rock-salt baria
functional: GGA-PBEsol
remark: doubtful; without LO-TO splitting
highest phonon wavenumber at q = 0 (without LO–TO splitting): 100 1/cm
expt.: highest zone-centre phonon 146 cm⁻¹ (infrared TO mode)

SnSi₂Ge₃ (C222)
functional: GGA-PBE
calculated energy band gap: 0.32 eV

Bi2O2Se (R3m), on the lattice of Bi2O2Te
functional: HSE06@PBE
calculated energy band gap: 1.75 eV

In₂Ga₂P₃As (Pmm2), uniaxially strained by -2% along [100]
functional: GGA-PBEsol
directional harmonic mean hole mass ⟨1/m_h*⟩⁻¹: 0.116 m0
energy difference ΔE with respect to the unstrained lattice: 3.176 meV/atom
stress along the uniaxial loading direction (positive for tension): -2.154 GPa

Hf₂CrN₃ (P3̄m1)
functional: GGA-PBE
atomic volume: 10.8 Å^3/atom

TiMoN₂ (P6₃/mmc), -1% isotropic strain within the (0001) plane
functional: GGA-PBE
(0001) out-of-plane strain: 0.407 %

Ga₂AlP₂N (P3m1), -1% isotropic strain within the (112̄0) plane
functional: r2SCAN+D3(BJ)
atomic volume: 16.9 Å^3/atom

ordered CdSe₀.₅Te₀.₅ (P4/mmm), using the Sn₂SeTe cell parameters
functional: DFT-LDA
near-Fermi-level density of states (DOS, window half-width ≈ 0.2 eV): 0.492 states/eV per atom
average Fermi velocity: 4.097 10⁵ m/s

Co₂Cu₃ (R3̄m), -0.5% isotropic strain within the (0001) plane
functional: GGA-PBE
near-Fermi-level density of states (DOS, window half-width ≈ 0.2 eV): 0.852 states/eV per atom
electron spin polarization in an energy window around E_F: -60.36 %
maximum spin magnetic moment on a single atom: 1.660 μB
energy difference ΔE with respect to the unstrained lattice: 0.678 meV/atom
mean in-plane normal stress in the tension-positive convention: -1.935 GPa

Cd5S4Se (I-4m2)
functional: Stillinger-Weber (force field)
atomic volume: 25.4 Å^3/atom

CoNiSi₂ (Pmm2), uniaxially strained by -1.5% along [001]
functional: TPSS
magnetic moment: 0.09 μ_B/atom

Co3N4 (Fd-3m)
functional: GGA-PBEsol
near-Fermi-level density of states (DOS, window half-width ≈ 0.4 eV): 0.772 states/eV per atom